compound; space group; case; functional; volume per atom [A^3/atom]; experiment
AgHg3Ti3NbO12; #146; -; r2SCANh; 11.6; -
Co2CdIn5; #66; -; r²SCAN; 21.1; -
Li4Mg4Pt2Au2In3Al; #35; -; r²SCAN; 16.8; -
SmLuO2(O2); #8; -; r²SCAN; 13.0; -
Hf3C2N; #164; -; r²SCAN; 12.2; -
Pt2P2S3; #15; -; r²SCAN; 20.1; -
(BF3)(SOF2)(CF4)2; P1; -; r2SCAN+D4; 14.2; -
C10H17; P-1; -; HSE06+D3; 7.8; -
BaTi2SnO6; #160; -; r²SCAN; 12.9; -
Cu2ZnGe; #225; -; r²SCAN; 13.4; -
HoScRu2B4; #31; -; r²SCAN; 11.8; -
TiNbAl2; #123; -; PBEsol; 16.0; -
cubic AlN; #216; -; HSE06; 10.4; AlN (P63mc): volume = 10.43 Å³/atom (diffraction)
pyrophanite (MnTiO3); -; -; r2SCAN+U; 10.9; volume = 10.89 Å³/atom (diffraction)
NF3; R3m; -; r²SCAN; 15.2; -
Ni5Al6O14; #2; -; r²SCAN; 9.2; -
Hf2TaBe2Ge2; #71; -; r²SCAN; 15.0; -
TlCuO; P212121; -; r2SCAN+U; 20.0; -
Gd2Be3W2O12; #142; -; r²SCAN; 11.0; -
MoTe2; #160; -; HSE06+D3; 23.1; MoTe2 (P63/mmc): volume = 24.96 Å³/atom (diffraction)
SmGaSb2; C2221; -; r²SCAN; 26.2; volume = 25.77 Å³/atom (295 K, diffraction)
ordered BeTe0.8Se0.2; #160; -; r2SCAN+rVV10; 21.3; -
In2SnSb2Te2; R-3m; no spin; r²SCAN; 31.1; -
FeMoO4; #2; -; r2SCAN+U; 11.2; -
K2NaGaSb2; #72; -; r2SCAN+rVV10; 31.9; -
MoBS; P-3m1; -; r²SCAN; 13.8; -
MgAgAs; F-43m; -; r²SCAN; 20.1; volume = 20.25 Å³/atom (diffraction)
CuGe; #194; -; r²SCAN; 15.2; -
CsBi; #19; -; r2SCAN+rVV10; 49.3; -
TiTcRuZn; #216; -; r²SCAN; 14.1; -
Sn2Se3; #166; -; vdW-DF-cx; 25.4; -
Th2FeB10; #55; -; r²SCAN; 10.2; volume = 10.19 Å³/atom (diffraction)